Simulation summary

Calculations on LiBa3Sc2InAs2O5 [I-4m2] (light: sun, lifetime: 1, gap: HSE06, bands: semilocal) with AMSET (on r²SCAN's bands) yield a mobility of electrons in the cell of 44.9 cm²/(V s) and a mobility of holes in the cell of 18.0 cm²/(V s).
Calculations on MnFeB2 [Amm2] with r2SCAN yield a net magnetic moment of 1.10 μB per atom. In experiments on MnFeB2 (alloy, Pnma), the saturation moment per atom is 0.6816 μB (magnetometry).
Calculations on In7Si [Pm] with r2SCAN yield a volume of 26.3 Å³ per atom.
Calculations on BaMg2Sn [Pnma] with r2SCAN yield a volume of 30.7 Å³ per atom.